## MgAl₂SiO₆ [P3̄m1, No. 164]
B3PW91 results
calculated electronic band gap: 3.6 eV

## Ag6Si2O7 [P2/c]
SevenNet-0 (machine-learned potential) results
enthalpy of formation: -1.2 eV atom⁻¹

## Sr2MnWO6 [P21/c]
HSE06 hybrid DFT results
remark: not the ground state
unit cell dimension a: 5.667 Å
b lattice parameter: 5.691 Å
c: 9.803 Å
ρ: 6.558 g/cc
mean nearest-neighbour (NN) spacing: 2.059 Å
conventional unit cell angle β: 125.2 °
experiment: a = 5.676 Å (powder, 295 K, X-ray diffraction, on the paper's own axes); Sr2MnWO6 (cubic, (NH4)3FeF6 type, Fm-3m): density = 6.59 g/cm³ (calculated from lattice constant)

## InAl2B2As5 [C2], Cm order with 53% unlike pairs
DFT (PBEsol) results
average volume per atom: 20 Å^3/atom

## Fe2CoAlC [P4/mmm], at 6 GPa
OFR2 results
density of electronic states g(E) within roughly 0.2 eV on either side of the Fermi level: 0.761 states/eV per atom
spin polarisation of the electronic states near the Fermi level: -38.50 %
highest spin magnetic moment among all atomic sites: 0.974 Bohr magnetons

## Ag₃AuCd₂O₈ (silver gold cadmium oxide) [P1̄, No. 2]
GW (G0W0 from HSE06) results
calculated direct band gap: 2.634 eV

## Bi₁₂ZrO₂₀ sillenite
DFT (PBEsol) results
calculated electronic band gap: 2.1 eV

## Au2B2S2TeSe [C2]
DFT (PBEsol) results
remark: doubtful: the gap is so narrow that the bands may be inverted
hole conductivity effective mass (directional harmonic mean): 0.517 mₑ

## MgTiO₃ (magnesium titanium oxide) [Cmcm, No. 63]
EV93 results
hole conductivity effective mass (directional harmonic mean): 0.815 mₑ

## ordered Ga₀.₂Al₀.₈N [I4/m, No. 87], uniaxial [100] strain of -3%
DFT (PBEsol) results
electron band mass: 0.40 mₑ

## Ti5Ru3 [P4/mmm], +1.6% biaxial strain in the (100) plane
SCAN results
density of electronic states g(E) within roughly 0.2 eV on either side of the Fermi level: 0.752 states/eV per atom

## HfSnS₂Te₂ [Imma, No. 74], +1.2% (001) biaxial strain
DFT (PBEsol) results
average volume per atom: 27 Å^3/atom